First-principles data

Q: What does rVV10 give for triclinic C6Cl8O4 (P-1, no. 2) (remark: doubtful)?
A: The hole mass (harmonic mean over directions) is 4.949 m_e.

Q: What does r2SCAN+rVV10 give for monoclinic C10H22Cl4Se2Sn (C2/c, no. 15) (at 2 GPa) (remark: doubtful)?
A: The hole mass (harmonic mean over directions) is 4.881 m_e.

Q: What does BEEF-vdW give for monoclinic C4H4N8 (P2_1/c, no. 14) (at 1 GPa) (remark: doubtful)?
A: The hole mass (harmonic mean over directions) is 3.892 m_e.

Task: estimate the rVV10 result for alpha-CF4 (C2/c, no. 15) (remark: doubtful).
Answer: hole mass (harmonic mean over directions) 7.863 m_e

Task: estimate the optB88-vdW result for trigonal SnGeSi2O8 (P3, no. 143).
Answer: hole mass (harmonic mean over directions) 2.401 m_e

Task: estimate the DFT (PBEsol) result for triclinic Mg2SiGeO6 (P1, no. 1) (remark: doubtful: it relaxed to a cell whose proportions differ from the given one's by over 8%).
Answer: hole mass (harmonic mean over directions) 1.456 m_e

Task: estimate the AM05 result for tetragonal MnO2 (I4/m, no. 87) (remark: not the ground state).
Answer: hole mass (harmonic mean over directions) 5.045 m_e and largest spin moment on one atom 2.723 μB
Experiment gives MnO2 (P42/mnm) an ordered moment of 2.34 μB (for Mn).

Task: estimate the HSE06+D3 result for C2H4O2SSe (Pc) (-3% uniaxial strain along [010]) (remark: doubtful).
Answer: hole mass (harmonic mean over directions) 1.638 m_e

Task: estimate the r2SCAN meta-GGA result for monoclinic Cs2Sr2STe2 (C2/m, no. 12).
Answer: hole mass (harmonic mean over directions) 2.371 m_e

Q: What does r2SCAN meta-GGA give for trigonal Pb6SSe4Te (P3m1, no. 156) (remark: doubtful)?
A: The hole mass (harmonic mean over directions) is 0.148 m_e.

Task: estimate the EV93 result for trigonal SrBa2As2 (P-3m1, no. 164).
Answer: hole mass (harmonic mean over directions) 0.504 m_e

Q: What does r2SCAN meta-GGA give for AlBiO3 (C2/m) (remark: doubtful: two programs disagree under PBEsol)?
A: The hole mass (harmonic mean over directions) is 1.772 m_e.